Calculated properties

Experiment gives ScN (Fm-3m) a Debye temperature of 721 K.
Task: estimate the AM05 result for rock-salt ScN (Fm-3m).
Answer: longitudinal sound velocity vl (polycrystalline) 9.896 km/s, transverse wave speed cT in a polycrystalline solid 6.149 km/s and Debye temperature ΘD from the average sound velocity 903.2 K

When NbTa (alloy, Im-3m) is measured, the Debye temperature is 239 K (calorimetric, T³ term of normal-state heat capacity).
Task: estimate the MACE-MPA-0 (machine-learned potential) result for NbTa (Pm-3m).
Answer: longitudinal sound velocity vl (polycrystalline) 4.016 km/s, transverse wave speed cT in a polycrystalline solid 1.272 km/s and Debye temperature ΘD from the average sound velocity 163.7 K

Q: What does PBEsol give for W3Al (Pm-3n)?
A: The longitudinal sound velocity vl (polycrystalline) is 5.450 km/s, the transverse wave speed cT in a polycrystalline solid is 3.093 km/s and the Debye temperature ΘD from the average sound velocity is 413.3 K.

Experiment gives CaTiO3 (Pnma) a Debye temperature of 750 K (calorimetric, from low-temperature heat capacity). Experiment gives CaTiO3 (perovskite, Pnma) a longitudinal speed of sound of 8.84 km/s (isotropic aggregate) and a transverse speed of sound of 5.07 km/s (isotropic aggregate value).
Task: estimate the rigid-ion Morse (force field) result for cubic calcium titanate.
Answer: longitudinal sound velocity vl (polycrystalline) 8.959 km/s, transverse wave speed cT in a polycrystalline solid 5.149 km/s and Debye temperature ΘD from the average sound velocity 756.7 K

Q: What does PET-OMat-S (machine-learned potential) give for Na2NiF6 (Fm-3m)?
A: The longitudinal sound velocity vl (polycrystalline) is 3.775 km/s, the transverse wave speed cT in a polycrystalline solid is 1.973 km/s and the Debye temperature ΘD from the average sound velocity is 283.5 K.

Q: What does PET-OMat-S (machine-learned potential) give for SrCd3O4 (Pm-3m) (in the SrEu3O4 lattice)?
A: The longitudinal sound velocity vl (polycrystalline) is 3.955 km/s, the transverse wave speed cT in a polycrystalline solid is 2.196 km/s and the Debye temperature ΘD from the average sound velocity is 284.8 K.

Task: estimate the PBEsol result for ordered Si0.5Ge0.5 (P63/mmc).
Answer: longitudinal sound velocity vl (polycrystalline) 5.036 km/s, transverse wave speed cT in a polycrystalline solid 2.475 km/s and Debye temperature ΘD from the average sound velocity 318.0 K

In the lab, Se (amorphous) shows a longitudinal speed of sound of 1.84 km/s (ultrasonic) and a transverse speed of sound of 0.96 km/s (290 K). In the lab, Se (hexagonal, P3121) shows a Debye temperature of 151.9 K (from elastic constants, from measured room-temperature elastic constants).
Task: estimate the SevenNet-l3i5 (machine-learned potential) result for selenium (Se) (Pm-3m).
Answer: longitudinal sound velocity vl (polycrystalline) 3.947 km/s, transverse wave speed cT in a polycrystalline solid 1.313 km/s and Debye temperature ΘD from the average sound velocity 157.3 K

Q: What does PET-OMat-S (machine-learned potential) give for TiMoCoAl (F-43m)?
A: The longitudinal sound velocity vl (polycrystalline) is 5.505 km/s, the transverse wave speed cT in a polycrystalline solid is 2.307 km/s and the Debye temperature ΘD from the average sound velocity is 319.8 K.

Q: What does PBEsol give for AuCu3-type ThSn3 (Pm-3m)?
A: The longitudinal sound velocity vl (polycrystalline) is 3.641 km/s, the transverse wave speed cT in a polycrystalline solid is 1.933 km/s and the Debye temperature ΘD from the average sound velocity is 217.6 K.

Task: estimate the MACE-MPA-0+D3(BJ) (machine-learned potential) result for Hf3TiO8 (P-43m).
Answer: longitudinal sound velocity vl (polycrystalline) 5.530 km/s, transverse wave speed cT in a polycrystalline solid 2.022 km/s and Debye temperature ΘD from the average sound velocity 310.1 K

In experiments on C (cubic, Fd-3m), the transverse speed of sound is 12.31 km/s (298 K, quasi-isotropic). In experiments on C (diamond, Fd-3m), the Debye temperature is 2200 K (approximate value). In experiments on C60 (3D-polymerized fullerite), the longitudinal speed of sound is 18.4 km/s (ultrahard, quenched after synthesis at 13 GPa and 1770 K, acoustic microscopy).
Q: What does rev-vdW-DF2 give for hexagonal diamond (carbon)?
A: The longitudinal sound velocity vl (polycrystalline) is 18.00 km/s, the transverse wave speed cT in a polycrystalline solid is 12.23 km/s and the Debye temperature ΘD from the average sound velocity is 2221 K.

Task: estimate the PET-OMat-S (machine-learned potential) result for L12 PtNi3 (Pm-3m).
Answer: longitudinal sound velocity vl (polycrystalline) 5.058 km/s, transverse wave speed cT in a polycrystalline solid 2.645 km/s and Debye temperature ΘD from the average sound velocity 383.6 K

Q: What does PBE give for Ga2AlAs3 (I-4m2)?
A: The longitudinal sound velocity vl (polycrystalline) is 5.069 km/s, the transverse wave speed cT in a polycrystalline solid is 2.974 km/s and the Debye temperature ΘD from the average sound velocity is 341.8 K.

Task: estimate the PET-OMat-S (machine-learned potential) result for Sn3As4 (P-43m).
Answer: longitudinal sound velocity vl (polycrystalline) 3.739 km/s, transverse wave speed cT in a polycrystalline solid 2.291 km/s and Debye temperature ΘD from the average sound velocity 244.8 K

Task: estimate the PBEsol result for Au3Ag (Pm-3m) (on the lattice of Au3Zn).
Answer: longitudinal sound velocity vl (polycrystalline) 3.724 km/s, transverse wave speed cT in a polycrystalline solid 1.453 km/s and Debye temperature ΘD from the average sound velocity 193.6 K

Q: What does revTPSS give for Ge3As4 (P-43m)?
A: The longitudinal sound velocity vl (polycrystalline) is 4.189 km/s, the transverse wave speed cT in a polycrystalline solid is 2.383 km/s and the Debye temperature ΘD from the average sound velocity is 276.6 K.

Q: What does MACE-MPA-0 (machine-learned potential) give for Li6MnCl8 (Fm-3m)?
A: The longitudinal sound velocity vl (polycrystalline) is 5.178 km/s, the transverse wave speed cT in a polycrystalline solid is 2.930 km/s and the Debye temperature ΘD from the average sound velocity is 364.3 K.

Experimentally, InN (P63mc) has a Debye temperature of 660 K (298 K).
Task: estimate the LDA result for rock-salt InN (Fm-3m).
Answer: longitudinal sound velocity vl (polycrystalline) 6.218 km/s, transverse wave speed cT in a polycrystalline solid 3.576 km/s and Debye temperature ΘD from the average sound velocity 509.4 K

Experimentally, Mo3Si (Pm-3n) has a Debye temperature of 560 K (polycrystal, calorimetric, low-temperature specific heat).
Q: What does PET-OMat-S (machine-learned potential) give for A15 Mo3Si (Pm-3n)?
A: The longitudinal sound velocity vl (polycrystalline) is 6.877 km/s, the transverse wave speed cT in a polycrystalline solid is 3.877 km/s and the Debye temperature ΘD from the average sound velocity is 523.6 K.

When InP (F-43m) is measured, the Debye temperature is 422 K (300 K, calorimetric). When InP (zincblende, F-43m) is measured, the longitudinal speed of sound is 5.13 km/s (300 K) and the transverse speed of sound is 3.103 km/s (300 K, one of two shear modes).
Task: estimate the optB88-vdW result for wurtzite indium phosphide.
Answer: longitudinal sound velocity vl (polycrystalline) 4.666 km/s, transverse wave speed cT in a polycrystalline solid 2.552 km/s and Debye temperature ΘD from the average sound velocity 284.7 K

When ZnO (P63mc) is measured, the longitudinal speed of sound is 6350 m/s, or 6.35 km/s. When ZnO (wurtzite, P63mc) is measured, the transverse speed of sound is 2945 m/s and the Debye temperature is 400 K (300 K).
Task: estimate the rigid-ion Morse (force field) result for B3 zinc oxide.
Answer: longitudinal sound velocity vl (polycrystalline) 5.906 km/s, transverse wave speed cT in a polycrystalline solid 2.560 km/s and Debye temperature ΘD from the average sound velocity 379.7 K

Task: estimate the SevenNet-l3i5 (machine-learned potential) result for Fe3Sb (Pm-3m).
Answer: longitudinal sound velocity vl (polycrystalline) 4.558 km/s, transverse wave speed cT in a polycrystalline solid 2.055 km/s and Debye temperature ΘD from the average sound velocity 288.9 K

Experimentally, Co (Fm-3m) has a Debye temperature of 410 K (cubic). Experimentally, Co (P63/mmc) has a longitudinal speed of sound of 5.73 km/s (298 K). Experimentally, Co (fcc + hcp) has a transverse speed of sound of 2.98 km/s (polycrystal, cast, mixed 33% fcc and 67% hcp).
Q: What does SevenNet-0 (machine-learned potential) give for fcc cobalt?
A: The longitudinal sound velocity vl (polycrystalline) is 4.699 km/s, the transverse wave speed cT in a polycrystalline solid is 2.510 km/s and the Debye temperature ΘD from the average sound velocity is 376.1 K.